With HSE06@PBE, we obtain for Ca2BiH in P-6m2 (at 6 GPa) a calculated E_gap of 2.01 eV.
Calculations on beta-P₄S₅ (at a pressure of 2 GPa) with r²SCAN+D3(BJ) yield a lattice parameter along the a axis of 6.172 Å, a b lattice parameter of 10.42 Å, a c-axis length of 6.408 Å, a crystal density of 2.542 g/cm³, a ⟨dNN⟩ of 2.099 Å and a shortest center-to-vertex distance in the P coordination polyhedron of 2.092 Å. In the lab, P4S5 (β, P21/m) at ambient pressure shows a density of 2.26 g/cm³ (single crystal, X-ray density, X-ray diffraction).
Calculations on SnPb3Se2Te2 in Pm with PBE0@PBE (remark: doubtful: the step to a band edge, which was taken from another method's bands, may not hold here) yield a calculated E_gap of 1.27 eV.
Calculations on Si₄CSn₃ in Pm, no. 6 (+2.4% strain along [100], no Poisson relaxation) with MACE-MPA-0 (machine-learned potential) yield an elastic strain energy of 3.991 meV per atom and a uniaxial stress (tension positive) of 2.334 GPa.
Calculations on Ru₂Ga in P6₃/mmc, no. 194 with MACE-MPA-0 (machine-learned potential) yield a C44 of 24.47 GPa, a Poisson's ratio (Hill) of 0.425, a longitudinal wave velocity of the polycrystalline aggregate of 5.402 km s⁻¹, a transverse wave speed cT in a polycrystalline solid of 1.955 km s⁻¹ and a Debye temperature from elastic wave velocities of 273.7 K.
Calculations on Pb₂TiNbO₆ in P4/mmm, no. 123 with r2SCAN (remark: doubtful) yield a largest on-site spin moment of 0.401 μ_B.
With r2SCAN, we obtain for alpha-Ti in P63/mmc (at 12 GPa) an atomic volume of 15.8 A^3/atom. When Ti (P63/mmc) at ambient pressure is measured, the volume is 17.66 Å³/atom (diffraction).
Calculations on ordered W₀.₅Mo₀.₅S₁.₅Se₀.₅ in Cm, no. 8 with MACE-MPA-0+D3(BJ) (machine-learned potential) yield an atomic volume of 18.5 A^3/atom.
Calculations on HfV in P6̄m2, no. 187 (at a pressure of 10 GPa) with AM05 yield a total magnetic moment per atom of 0.47 μB/atom.
Calculations on TaSbO₅ in Amm2, no. 38 with PBEsol yield a frequency of the lowest Γ-point optical mode (negative values denote imaginary frequencies) of -29.95 cm-1.
With PBE+D3(BJ), we obtain for rhombohedral SbI3 in R-3 (+3% biaxial strain in the (0001) plane, other dimensions held) (remark: without LO-TO splitting) a top zone-centre optical mode of 159 cm-1. Experiment gives unstrained SbI3 (R-3) a highest zone-centre phonon of 177 cm⁻¹ (powder, Au mode, dispersed in Nujol, infrared absorption).
Calculations on Cd3SeTe2 in P-3m1 with r2SCAN yield a density of states within about 0.2 eV of the Fermi energy of 0.299 states/eV per atom.
With PBE, we obtain for B1 NaF (-1% uniaxial strain parallel to [110]) (remark: without LO-TO splitting) a top zone-centre optical mode of 233 cm-1. In the lab, unstrained NaF (Fm-3m) shows a highest zone-centre phonon of 250.5 cm⁻¹.
Calculations on SrRuO₃ in Imma, no. 74 with HSE06 yield a total magnetic moment per atom of 0.40 μB/atom. Experimentally, SrRuO3 (orthorhombic perovskite, Pnma) has a saturation moment per atom of 0.28 μB.
With r2SCAN, we obtain for Y₄O₃S₃ in P2/m, no. 10 an effective mass of electrons of 0.48 mₑ.
Calculations on Au2ClBr in R-3m with r²SCAN+SOC yield a density of states within about 0.2 eV of the Fermi energy of 0.259 states/eV per atom and a mean Fermi speed of 3.819 10⁵ m/s.
With PET-OMat-S (machine-learned potential), we obtain for MnFeCoSn in F4̄3m, no. 216 a modulus of rigidity (Hill average) of 70.71 GPa, a VRH-averaged elastic modulus E of 185.2 GPa, a C11 of 211.9 GPa, a C12 of 136.8 GPa, a C44 of 107.9 GPa and a Poisson's ratio (Hill) of 0.309.
Calculations on TiVGe₂Si₂ in C2, no. 5 with r2SCAN yield a crystal density of 5.872 g/cm³, a ⟨dNN⟩ of 2.535 Å, a lattice parameter along the a axis of 4.790 Å, a b lattice parameter of 8.299 Å, a c-axis length of 4.893 Å and an angle between the a and c axes of the conventional cell of 119.2 deg.
Calculations on Ta₂CrMoP₄ in P3m1, no. 156 with PBEsol (remark: doubtful: it includes the strain energy of another functional's geometry) yield a ΔHf of -0.82 eV atom⁻¹.
Calculations on Ta₂W₃VC₆ in Cm, no. 8 (under biaxial strain of -2% in the (010) plane) with r2SCAN yield a maximum distance from V to its first-shell neighbors of 2.198 Å and an out-of-plane strain normal to (010) of 0.760 %.
Calculations on SnGe₁₁ in P3m1, no. 156 with PET-OMAD-S (machine-learned potential) (remark: without LO-TO splitting) yield a top zone-centre optical mode of 275 cm-1.
Calculations on AuCuSn₂ in P3m1, no. 156 with LDA yield a ΔHf of -0.17 eV atom⁻¹.
Calculations on TiMoS₄ in P6̄m2, no. 187 (under biaxial strain of -3% in the (0001) plane) with GFN1-xTB (tight binding) (remark: doubtful: it relaxed to a cell whose proportions differ from the given one's by over 8%) yield an elastic strain energy of 18.66 meV per atom and an average in-plane normal stress (+ tensile, − compressive) of -6.186 GPa.
With MACE-MPA-0 (machine-learned potential), we obtain for Nb4CN3 in Amm2 (P-6m2 order) a relative energy vs. Cmm2 ordering of -18.33 meV per atom.